orthorhombic KCdF3 (Pnma): calculated and measured properties

Volume. Calculations give 16.18 Å³/atom with r2SCAN meta-GGA and 15.91 Å³/atom with r²SCAN+rVV10. In the lab it is 16.13 Å³/atom (diffraction).